First-principles data

PtCoCuAl₂ (Cm)
functional: HSE06
mean atomic volume: 14 Å^3/atom

Y₂LaSi₆ (P6/mmm)
functional: PET-OMat-S (machine-learned potential)
mean atomic volume: 20 Å^3/atom

Rb₂ZrCl₆ (P3̄m1)
functional: r2SCAN
mean atomic volume: 29 Å^3/atom
experiment: Rb2ZrCl6 (Fm-3m): volume = 29.29 Å³/atom (diffraction)

Lu₂Se₃ (P3̄m1)
functional: SevenNet-l3i5+D3(BJ) (machine-learned potential)
mean atomic volume: 26 Å^3/atom

Au₂Al (C2/m)
functional: r2SCAN
mean atomic volume: 17 Å^3/atom

ZrNbAlC (P6₃mc)
functional: TPSS
mean atomic volume: 16 Å^3/atom

Be₂Si₂BiSb₃ (C2)
functional: MACE-MPA-0 (machine-learned potential)
mean atomic volume: 26 Å^3/atom

chalcopyrite AgAlS₂
functional: SevenNet-l3i5 (machine-learned potential)
mean atomic volume: 22 Å^3/atom
experiment: volume = 20.80 Å³/atom (diffraction)